DFT results

compound; symmetry; system; functional; result; observed
InSbNi2O6; R3; -1% biaxial strain in the (0001) plane; PBEsol; "lattice constant a 5.152 Å; lattice constant c 14.14 Å; density 6.895 g/cm³; mean distance to the nearest neighbour 2.010 Å; shortest distance from In to its first shell of neighbours 2.109 Å; longest distance from In to its first shell of neighbours 2.260 Å"; unstrained InSbNi2O6 (trigonal corundum-related Ni3TeO6 type, R3): a = 5.217, c = 14.017 Å (295 K, hexagonal setting, X-ray powder diffraction)
TiTa8AlC6; P-6m2, No. 187; -; PBEsol; "lattice constant a 3.103 Å; lattice constant c 24.51 Å; density 12.95 g/cm³; mean distance to the nearest neighbour 2.274 Å"; -
Zr3S4; Cmmm; +1.5% biaxial strain in the (100) plane; PBE; "lattice constant a 7.271 Å; lattice constant b 10.35 Å; lattice constant c 3.720 Å; density 4.768 g/cm³; mean distance to the nearest neighbour 2.597 Å; shortest distance from Zr to its first shell of neighbours 2.588 Å"; -
cubic potassium hexachlorostannate(IV); -; -; r2SCAN; "lattice constant a 9.998 Å; density 2.723 g/cm³; mean distance to the nearest neighbour 2.684 Å; shortest distance from Sn to its first shell of neighbours 2.441 Å; longest distance from Sn to its first shell of neighbours 2.441 Å"; a = 9.98 Å (K2PtCl6 type), density 2.71 g/cm³ (cubic)
KSbS2; C2/c, No. 15; -; r2SCAN; "lattice constant a 8.861 Å; lattice constant b 9.200 Å; lattice constant c 6.904 Å; density 3.129 g/cm³; mean distance to the nearest neighbour 2.635 Å; β of the conventional cell 121.9 °"; a = 8.75, b = 8.98, c = 6.84 Å (on the paper's own axes), density 3.19 g/cm³ (direct density measurement)
Ti2HgN2; P4mm; -; PBE; "lattice constant a 3.905 Å; density 6.248 g/cm³; mean distance to the nearest neighbour 2.108 Å"; -
α-lead monoxide; P4/nmm, No. 129; -; rev-vdW-DF2; "lattice constant a 4.033 Å; lattice constant c 5.039 Å; density 9.046 g/cm³; mean distance to the nearest neighbour 2.341 Å; shortest distance from Pb to its first shell of neighbours 2.341 Å; longest distance from Pb to its first shell of neighbours 2.341 Å"; a = 3.976, c = 5.023 Å (tetragonal), density 9.3 g/cm³ (litharge (tetragonal))
BaPbZr2O6; Pmm2, No. 25; +0.8% axial strain in the [001] direction; PBEsol; "lattice constant a 4.157 Å; lattice constant b 8.307 Å; lattice constant c 4.236 Å; density 7.072 g/cm³; mean distance to the nearest neighbour 2.177 Å; shortest distance from Zr to its first shell of neighbours 2.010 Å"; -
Ni4HfZrSi4; Cmmm, No. 65; -1% axial strain in the [010] direction; PBEsol; "lattice constant a 5.286 Å; lattice constant b 9.517 Å; lattice constant c 5.286 Å; density 7.704 g/cm³; mean distance to the nearest neighbour 2.366 Å; shortest distance from Zr to its first shell of neighbours 2.880 Å"; -
Nb2Se3; P21/m; -1% biaxial strain in the (001) plane; r2SCAN; "lattice constant a 6.534 Å; lattice constant b 3.435 Å; lattice constant c 9.327 Å; density 6.903 g/cm³; mean distance to the nearest neighbour 2.574 Å; shortest distance from Nb to its first shell of neighbours 2.511 Å"; "Nb2Se3 (P21/m): a = 6.503, b = 3.434, c = 9.215 Å (diffraction, on the paper's own axes); unstrained Nb2Se3 (Mo2S3 type, P21/m): density 7.012 g/cm³ (X-ray density, X-ray diffraction)"
HoNi4In4Ga4; I4/mmm, No. 139; -; PBE; "lattice constant a 9.010 Å; lattice constant c 5.478 Å"; -
SrPbP; P-6m2, No. 187; -; PBE; "lattice constant a 4.884 Å; lattice constant c 4.353 Å; density 6.016 g/cm³; mean distance to the nearest neighbour 3.067 Å; shortest distance from P to its first shell of neighbours 2.820 Å; longest distance from P to its first shell of neighbours 2.820 Å"; -
ZrWO5; I4mm; at 10 GPa; LDA; "lattice constant a 5.323 Å; lattice constant c 7.990 Å; density 5.208 g/cm³; mean distance to the nearest neighbour 1.829 Å; shortest distance from Zr to its first shell of neighbours 1.944 Å; longest distance from Zr to its first shell of neighbours 1.982 Å"; -
YFe5Al7; Imm2, No. 44; -; PBE; "lattice constant a 5.014 Å; lattice constant b 8.656 Å; lattice constant c 8.646 Å"; -
Cu2In2S3Se; C2, No. 5; -0.5% equibiaxial strain in (001); PBEsol; "lattice constant a 12.42 Å; lattice constant b 5.526 Å; lattice constant c 5.582 Å; density 5.141 g/cm³; mean distance to the nearest neighbour 2.343 Å; shortest distance from Cu to its first shell of neighbours 2.268 Å"; -
GaAl7N8; P3m1, No. 156; -; PBE; "lattice constant a 3.139 Å; lattice constant c 20.19 Å; density 3.571 g/cm³; mean distance to the nearest neighbour 1.909 Å"; -